Simulation summary

When YF3 (Pnma) is measured, the formation enthalpy is -1718 kJ/mol (298.15 K, calorimetry). orthorhombic YF3 (Pnma) was studied in HSE06+D3, where its formation energy equals -4.38 eV per atom.